Simulation summary

compound & space group & case & theory & theoretical band gap [eV] & lab value \\
\hline
O5SnW & I4mm & - & DFT-LDA & 2.09 & - \\
3R-molybdenum disulphide & R3m & - & HSEsol & 1.28 & - \\
ZrMoSi2 & R-3m & - & PBE+SOC & 0.00 & - \\
Bi2GeSnTe5 & R3m & biaxially strained by -1.5% in the (0001) plane & rev-vdW-DF2 & 0.00 & - \\
SrFe2SnO6 & P4/mmm & at 1.5 GPa & GGA-PBEsol & 0.00 & - \\
Ge2Sn2Se3S & I4/mmm & at 1 GPa & PW91 & 0.00 & - \\
Al2B2N3P & Pmm2 & - & rev-vdW-DF2 & 0.00 & - \\
ordered InP0.5As0.5 & P-4m2 & - & HSE06@PBE & 0.77 & - \\
zinc-blende SnC & F-43m & - & HSE & 1.43 & - \\
dimanganese antimonide & P4/nmm & spin polarization neglected & WC & 0.00 & - \\
Al3AsGaP3 & R3m & - & GGA-PBEsol & 1.23 & - \\
NbV2In & Ama2 & -1.5% biaxial strain in the (001) plane & GGA-PBE & 0.00 & - \\
Al4As3In3P4 & R3m & - & PBE+D3(BJ) & 0.77 & - \\
CuPt-ordered InGaSb2 & R3m & at 6 GPa & DFT-LDA & 0.00 & Ga0.5In0.5Sb (alloy, F-43m) at ambient pressure: band gap = 0.43 eV \\
AgCuSn2 & P-3m1 & - & LAK & 0.00 & - \\
GeO8SiZr2 & Pmmm & - & GGA-PBEsol & 1.37 & - \\
stishovite (silica) & P42/mnm & - & DFT-LDA & 5.39 & optical gap = 8.75 eV (single crystal, 290 K, optical absorption threshold) \\
wurtzite boron nitride & - & - & PBE0 & 7.29 & BN (hexagonal, P63/mmc): band gap = 6.4 eV (approximate) \\
Y2ScBN4 & Pmm2 & - & GGA-PBE & 0.24 & - \\
beryllium sulfate & I-4 & at p = 6 GPa & GGA-PBEsol & 7.21 & - \\
AlGa2P3 & Imm2 & - & PBEsol+SOC & 1.46 & - \\
AuS2Sb & C2/c & - & HSE & 2.19 & - \\
rock-salt ZnO & Fm-3m & -1% biaxial strain in the (111) plane & PBE0@PBE & 3.21 & unstrained ZnO (phase not stated): band gap = 3.37 eV (intrinsic ZnO) \\
SnGeO4 & Cmmm & - & DFT-LDA & 1.26 & - \\